At the r²SCAN+D4 level, NeP2 (P6_3/mmc) shows a mean atomic volume of 23 A^3/atom.

At the r2SCAN level, defect chalcopyrite mercury gallium sulfide shows a mean atomic volume of 23 A^3/atom. Measurements on it find a volume of 22.21 Å³/atom (diffraction).

At the r²SCAN+rVV10 level, Ta2RbO2Cl4 (Pmm2) shows a mean atomic volume of 22 A^3/atom.

At the r2SCAN level, Be3Y2Si9O24 (P6/m) shows a mean atomic volume of 13 A^3/atom.

At the r2SCAN level, Cs2(NO3)Cl (Cm) shows a mean atomic volume of 24 A^3/atom.

According to r2SCAN, NbThKO5 (P4/nmm) has a mean atomic volume of 18 A^3/atom.

At the r²SCAN+rVV10 level, LiBeBr3 (C2/c) shows a mean atomic volume of 23 A^3/atom.

According to r2SCAN, GeIBr (Pnma) has a mean atomic volume of 35 A^3/atom.

At the r²SCAN+rVV10 level, SnK2I6 (I4/m) shows a mean atomic volume of 40 A^3/atom.

At the PBEsol level, Sn2AsSe (P4/mmm) shows a mean atomic volume of 25 A^3/atom.

At the r²SCAN+rVV10 level, KSe (dipotassium diselenide) (Immm) shows a mean atomic volume of 36 A^3/atom.

At the r2SCAN level, AlGa2Li2 (R-3m) shows a mean atomic volume of 16 A^3/atom.

According to r2SCAN, ZnLa2O4 (P-3m1) has a mean atomic volume of 18 A^3/atom.

According to LDA, ZnCa (Pm-3m) has a mean atomic volume of 22 A^3/atom.

According to HSE06, CdAgI3 (R-3) has a mean atomic volume of 38 A^3/atom.

At the r2SCAN level, Na2(ClO4)Cl (P4/nmm) shows a mean atomic volume of 16 A^3/atom.